Compound & Space group & Case & Theory & Remark & Result & experimental value \\
\hline
In2Ga3AsSb4 & R3m & (11-20) surface, 8.8 Å film & r²SCAN+D3(BJ) & doubtful: it includes the strain energy of another functional's geometry & E_surf 0.61 J m-2 & - \\
cubic Mn3Si (manganese silicide) & Fm-3m & - & r2SCAN & - & mean atomic volume 10.8 Å³ per atom & volume = 11.67 Å³/atom (diffraction) \\
Pt5S5Se4Te & P3m1 & neutral O interstitial, 45-atom cell, from the pure elements & SevenNet-0 (machine-learned potential) & doubtful: it includes the strain energy of another functional's geometry & defect formation energy -0.94 eV & - \\
monoclinic BiMn7O12 (bismuth manganese oxide) & Cm & neutral Mn monovacancy (site 3 of 5), 40-atom cell & r2SCAN & - & average outward relaxation of the first-neighbor shell around the defect 0.204 angstrom; maximum displacement of a host atom from its unrelaxed position 0.225 angstrom & - \\